Calculated properties

| formula | space group | case | observed | theory | remark | result |
|---|---|---|---|---|---|---|
| HfMnSb2 | P-3m1, trigonal | - | - | PET-OMat-S (machine-learned potential) | - | formation energy -0.25 eV/atom |
| Ir5Sc4Y | P4/mmm, tetragonal | - | - | GGA-PBEsol | - | lowest optical phonon at the zone centre (negative if imaginary) 47.24 cm⁻¹ |
| In2O7Ti2 | C2/m, monoclinic | - | - | SCAN+rVV10 | - | volume 13.6 Å³/atom |
| Co3CuMoTa | R3m, rhombohedral | - | - | r²SCAN | - | formation energy 0.00 eV/atom |
| Br3ClCs2Ge | Immm, orthorhombic | - | - | HSE06 | - | longest distance from Cl to its first shell of neighbours 2.668 Å |
| CoLaNPb | P4/nmm, tetragonal | - | - | N12 | - | volume 18.4 Å³/atom |
| RuNi3Al4 | P4/mmm | - | - | mBEEF | - | volume 12.0 Å³/atom |
| iron | Fm-3m, cubic | uniaxial strain ∥ [111]: +1% | unstrained Fe (Fm-3m): volume 11.58 Å³/atom (diffraction) | GGA-PBEsol | - | volume 10.0 Å³/atom |
| C3HClO3 | P2_1/c, monoclinic | - | - | rVV10 | - | lowest optical phonon at the zone centre (negative if imaginary) 31.14 cm⁻¹ |
| Cd4MgS4Te | Imm2, orthorhombic | - | - | GGA-PBEsol | - | shear modulus (Hill average) 16.20 GPa; Young's modulus (Hill average) 44.31 GPa; Poisson's ratio (Hill average) 0.367; longitudinal speed of sound in a polycrystal 4.072 km/s; transverse speed of sound in a polycrystal 1.864 km/s |
| AgCo3Pt2Sb6 | R-3, rhombohedral | - | - | GGA-PBEsol | - | density of states within about 0.4 eV of the Fermi level 0.596 states/eV per atom |
| neptunium monophosphide | P-6m2, hexagonal | - | NpP (Fm-3m): ordered moment 2.2 μB (for Np) | PBEsol+SOC | - | density of states within about 0.2 eV of the Fermi level 2.037 states/eV per atom; largest spin moment on one atom 3.264 μB; largest orbital moment on one atom, in size 3.183 μB; energy relative to the rocksalt structure 303.2 meV/atom |
| C2H7ClN4O5 | P2_1/c, monoclinic | at 6 gigapascals | - | LDA | - | volume 7.5 Å³/atom |
| CsBiSSe | R3m | -1.6% biaxial strain in the (0001) plane | - | TASK | doubtful | hole mass (harmonic mean over directions) 0.773 m_e |
| FeCo10Ni | Pmm2 | at 15 GPa | - | GGA-PBEsol | - | density of states within about 0.4 eV of the Fermi level 1.111 states/eV per atom; spin polarisation near the Fermi level -22.13 %; largest spin moment on one atom 2.134 μB |
| Cu2Lu2PbS6Sr | Amm2, orthorhombic | lattice parameters set to Lu2Cu2SrPbSe6 values | - | optB86b-vdW | - | theoretical band gap 1.57 eV |